Computed values

[DFT (PBEsol)] tetragonal Cs2SnCl3Br (I4mm, No. 107): electron effective mass m* = 0.24 mₑ
[SOGGA] hexagonal Y2AuCuSi2 (P-6m2, No. 187), (11-20) face, 6.3 Å film (remark: doubtful: it includes the strain energy of another functional's geometry): γ_surf = 1.7 J m⁻²
[DFT (PBEsol)] tetragonal LaPd4Sn6 (I-42m, No. 121): lowest optical-branch frequency at the BZ center (negative for an imaginary mode) = 35.04 cm-1
[DFT (PBEsol)] tetragonal La2Ir4GaAs3 (P-4m2, No. 115): DOS near E_F (about ±0.4 eV) = 0.551 states/eV per atom
[r²SCAN+rVV10] orthorhombic ordered Cd0.125Zn0.875O (Amm2, No. 38), In atom occupying a Zn lattice site (site 1 of 4), 1 in 14: computed width of the largest electronic gap close to E_F = 0.736 eV, computed E_LUMO − E_HOMO = 0.000 eV
[r2SCAN meta-GGA] hexagonal Sr2FeGa3 (P63/mmc, No. 194), Ni atom occupying a Fe lattice site, 1 in 6 (remark: not the ground state; doubtful): ΔE_sub = -0.7 eV
[HISS] BaScAgS2Se (Cmcm): electron effective mass m* = 0.74 mₑ
[HSE06 hybrid DFT] tetragonal Hf4CN3 (P4/mmm, No. 123), (110) face, 6.8 Å film (remark: doubtful): DOS near E_F (about ±0.2 eV) = 0.157 states/eV per atom
[r2SCAN meta-GGA] LaPdGaAl2, (100) slab, about 9 Å thick ({100} on the underlying tetragonal axes), with In for the outermost Al: WF = 4.1 eV
[r2SCAN meta-GGA] AlB6P5As2 (Cm), neutral As vacancy (next to 1 B), 42-atom cell (remark: doubtful: the average over energy may be far from the value at the Fermi level itself, and can even change the other way): DOS near E_F (about ±0.4 eV) = 0.072 states/eV per atom
[DFT (PBEsol)] ordered InSe0.75S0.25, neutral vacancy on the In sublattice (site 3 of 8) in a sheet, 32-atom cell: computed E_LUMO − E_HOMO = 0.000 eV
[HISS] triclinic Sr2B2S5 (P1, No. 1): computed width of the largest electronic gap close to E_F = 4.203 eV, computed E_LUMO − E_HOMO = 4.203 eV
[r2SCAN meta-GGA] tetragonal Mn2Pd3 (I4/mmm, No. 139), Pt atom occupying a Pd lattice site (next to 5 Mn and 9 Pd), 6.67% Pt (remark: not the ground state; doubtful: the cells may differ in a second way, such as a distortion that only some of them made, so their differences needn't come from the stated change): DOS near E_F (about ±0.4 eV) = 0.349 states/eV per atom, spin polarization around the Fermi energy = -26.41 %
[DFT-LDA] H3CdSI3 (P1), sheet, 4 layers (remark: doubtful): valence band maximum below the vacuum level = 5.0 eV
[v2-sregTM] tetragonal Pu2Ni2In (P4/mbm, No. 127) (remark: not the ground state): DOS near E_F (about ±0.2 eV) = 1.813 states/eV per atom, spin polarization around the Fermi energy = 69.83 %, largest single-site spin moment (m_max) = 4.965 μB
[HSEsol] trigonal Sr3Bi2 (tristrontium dibismuthide) (P-3m1, No. 164), (11-20) face, 8.4 Å film: CBM depth below vacuum = 3.1 eV
[HSE06 hybrid DFT] monoclinic CsSc3Cu2Te6 (C2/m, No. 12), neutral vacancy on the Sc sublattice (7-fold site), 36-atom cell, from the pure elements (remark: doubtful: it includes the strain energy of another functional's geometry): E_form = 5.7 eV
[HISS] orthorhombic RuAl2 (Fddd, No. 70), In atom occupying an Al lattice site, 1 in 32: computed width of the largest electronic gap close to E_F = 0.721 eV, computed E_LUMO − E_HOMO = 0.721 eV [observed: undoped RuAl2 (Fddd): band gap 0.3 eV (polycrystal, 95% dense, Arrhenius fit of resistivity above 500 K)]
[HSE06 hybrid DFT] tetragonal Nb3Au2 (I4/mmm, No. 139), Fe atom occupying an Au lattice site, 1 in 10: DOS near E_F (about ±0.4 eV) = 0.488 states/eV per atom, spin polarization around the Fermi energy = -0.31 %, net spin magnetic moment per cell = 2.629 μB, largest single-site spin moment (m_max) = 3.083 μB
[HSE06 hybrid DFT] Ti4SnBiN2 (P-6m2), Sb substituting for Bi, 1 in 4: ΔE_sub = -0.7 eV
[r2SCAN meta-GGA] Zr2InGa2 (P4/mbm), Pb substituting for Ga, 1 in 12: ΔE_sub = 1.9 eV
[r2SCAN meta-GGA] triclinic HgGaAlS3Se (P1, No. 1), neutral vacancy on the Ga sublattice, 35-atom cell: net spin magnetic moment per cell = 1 μB, largest single-site spin moment (m_max) = 0.398 μB
[HSE06 hybrid DFT] HfTiSSe3, Ga substituting for Ti in a sheet, 1 in 6: ΔE_sub = 3.3 eV
[HSEsol+SOC] hexagonal MgScAu2Si2 (P-6m2, No. 187), (11-20) face, 4.2 Å film: computed E_g = 0.0 eV